manganese iron nitride (Mn2Fe2N) [Cmmm], -1.5% uniaxial strain along [001] / GGA-PBEsol (remark: doubtful) / magnetic moment: 1.54 μB/atom
titanium selenide (Ti3Se4) [C2/m] / vdW-DF-cx / magnetic moment: 0.13 μB/atom
vanadium platinum telluride (VPtTe4) [P2/m] / WC / magnetic moment: 0.28 μB/atom
lead ruthenium niobium oxide (Pb2RuNbO6) [P4/mmm] / r²SCAN / magnetic moment: 0.11 μB/atom
CoAuCu [P3m1] / PW91 / magnetic moment: 0.00 μB/atom
MnSnNP [P3m1] / SCAN / magnetic moment: 0.69 μB/atom
hafnium vanadium nitride (HfVN2) [P4/mmm], -2.4% uniaxial strain along [100] / LDA (remark: not the ground state) / magnetic moment: 0.03 μB/atom
intermetallic Mn3Fe3Sn2 [P-6m2], +3% biaxial strain in the (0001) plane / GGA-PBE (remark: doubtful: the cell may not be fully relaxed) / magnetic moment: 1.84 μB/atom
tetragonal Mn3Ga / GGA-PBEsol / magnetic moment: 0.40 μB/atom [experiment: saturation moment per atom = 0.25 μB (tetragonal D0_22, approximate value)]
Cr2VAs2I2 [C2/m], +0.8% uniaxial strain along [001] / GGA-PBEsol / magnetic moment: 1.27 μB/atom
LiLa2FeO6 [R-3], -2.4% biaxial strain in the (0001) plane / HSE / magnetic moment: 0.30 μB/atom
intermetallic Fe5Co4Mn [P4/mmm] / GGA-PBE / magnetic moment: 2.14 μB/atom
BiVAs2Cl2 [Pm] / optB88-vdW+U / magnetic moment: 0.44 μB/atom
tetragonal SrRuO3 [I4/mcm], +2% uniaxial strain along [001] / GGA-PBE / magnetic moment: 0.38 μB/atom [experiment: unstrained SrRuO3 (orthorhombic): saturation moment per atom = 0.28 μB (low temperature)]
intermetallic NdAuPb [P6_3mc] / r2SCAN+D3(BJ) / magnetic moment: 1.14 μB/atom
lithium vanadium selenide (LiVSe2) [R-3m], at 6 GPa / HSE / magnetic moment: 0.50 μB/atom
TiCrN2 [P-6m2], at 4 GPa / r2SCAN+rVV10 / magnetic moment: 0.52 μB/atom
La2NiSiO6 [P4/mmm] / GGA-PBEsol (remark: not the ground state) / magnetic moment: 0.05 μB/atom
SnNiPF [P4/mmm] / LDA / magnetic moment: 0.18 μB/atom
strontium manganese antimonide (SrMnSb2) [I-4m2], at 8 GPa / GGA-PBEsol / magnetic moment: 0.00 μB/atom
tetragonal PbVO3, spins alternating (001) planes / optB86b-vdW / magnetic moment: 0.00 μB/atom
manganese palladium antimonide (MnPd2Sb) [P4/mmm], spins alternating (001) planes / PW91 / magnetic moment: 0.00 μB/atom [experiment: MnPd2Sb (L21): saturation moment per atom = 1.1 μB (spontaneous magnetisation at 4.2 or 5 K)]
rubidium iron oxide (Rb2Fe3O4) [C2/c] / PBE+U / magnetic moment: 0.00 μB/atom
intermetallic AuMn [P4/nmm] / GGA-PBEsol (remark: not the ground state) / magnetic moment: 1.80 μB/atom
Fe3CoZr2O8 [C2/c] / PBE+U / magnetic moment: 0.07 μB/atom
barium lanthanum cobalt oxide (BaLaCo2O6) [P4/mmm], +2% biaxial strain in the (001) plane, other dimensions held / GGA-PBEsol (remark: doubtful) / magnetic moment: 0.44 μB/atom [experiment: unstrained Ba0.5La0.5CoO3 (P4/mmm): saturation moment per atom = 0.3 μB (5 K, SQUID magnetometry)]
manganese telluride (MnTe) [Cmcm], +1.2% uniaxial strain along [010] / GGA-PBEsol / magnetic moment: 0.00 μB/atom
Ni3O2F4 [Pmn2_1] / LDA (remark: not the ground state) / magnetic moment: 0.43 μB/atom
strontium zirconium ruthenium oxide (Sr2ZrRuO6) [I4/m], -1.6% biaxial strain in the (100) plane / GGA-PBE / magnetic moment: 0.20 μB/atom
intermetallic RuCoPtNi [Pmmm] / rSCAN / magnetic moment: 1.26 μB/atom
KMnSe2 [C2/c] / GGA-PBE / magnetic moment: 0.00 μB/atom
Mn3Zn2Ga [P4/mmm] / GGA-PBE / magnetic moment: 1.40 μB/atom